Calculated properties

AlGaN₂ (P3m1, trigonal), neutral vacancy on the Ga sublattice (VGa) (site 2 of 2), supercell of 32 atoms by PBE => average outward movement of the atoms coordinating the defect site 0.182 Å, largest displacement of a host atom 0.210 Å
SeTeW (P6₃mc, hexagonal) by r²SCAN+rVV10 => theoretical direct band gap 1.288 eV
C₂NbSi (P3m1, trigonal) by AM05 (remark: doubtful: it includes the strain energy of another functional's geometry) => formation energy 0.1 eV atom⁻¹
GeO₈SiSn₂ (C2/m, monoclinic), In-on-Sn substitution (InSn), 1-in-6 replacement by MACE-MPA-0 (machine-learned potential) => ΔE_sub 1.1 eV
Ge₂N₂O (Cm, monoclinic), neutral vacancy on the Ge sublattice (VGe), supercell of 30 atoms by PBEsol => theoretical largest spacing between adjacent energy levels near the Fermi level 1.870 eV, theoretical energy gap between occupied and unoccupied states 0.303 eV
sellaite (magnesium fluoride), (101) face, film thickness 5.2 Å by r2SCAN => surface formation energy 0.9 J m-2
Ga₂PSb(112̄0) slab (R3m, rhombohedral), film thickness 8.1 Å by PBEsol => ionization energy 4.8 eV
KLaTiO4 (P4/nmm), (100) surface, 3.8 Å film by PBEsol => ionization energy 5.4 eV
cubic zirconium oxide by PET-OMAD-S (machine-learned potential) => cell volume per atom 11 Å³/atom; vs measured: volume = 10.99 Å³/atom (diffraction)
Ge₂HfPt(100) slab (Pmn2₁, orthorhombic), film thickness 5.8 Å by PBEsol (remark: doubtful: it includes the strain energy of another functional's geometry) => surface formation energy 1.6 J m-2
CuRh₂Se₄ (I4₁/amd, tetragonal), neutral antisite Rh on the Cu sublattice (RhCu), 28-atom supercell, referenced to the pure elements by SevenNet-0 (machine-learned potential) => energy of formation 0.2 eV
FeMnNiPt (P4mm, tetragonal) by r2SCAN => electronic density of states near the Fermi level (within about 0.2 eV) 0.572 states/eV per atom, mean magnitude of the group velocity on the Fermi surface 4.629 10⁵ m/s, spin polarization near the Fermi level -45.98 %, maximum local spin moment 3.667 μ_B
Al₂NP (P3m1, trigonal), Cd-on-Al substitution (CdAl) (4-fold site), 25% Cd doping by PBE => lattice parameter a 3.379 Å, length of lattice vector c 6.354 Å, mean shortest interatomic distance from the doping site 2.247 Å, ΔV/V (per-atom volumes) 2.873 %
Ga₂InSb₃ (P3m1, trigonal) by PBEsol => formation energy -0.1 eV atom⁻¹
Mg₅PbSe₄Te₂ (Cm, monoclinic) by PET-OMat-S+D3(BJ) (machine-learned potential) => G_Hill 10.07 GPa, E_VRH 27.56 GPa, Γ-point frequency of the computational cell's topmost phonon branch 313.5 cm⁻¹, Poisson's ratio (Hill) 0.369, polycrystalline longitudinal elastic wave velocity v_l 3.370 km/s, v_t (polycrystal) 1.537 km/s
CuHf₂Pt(110) slab (P4/mmm, tetragonal), film thickness 7.0 Å by optB88-vdW => vacuum work function 4.3 eV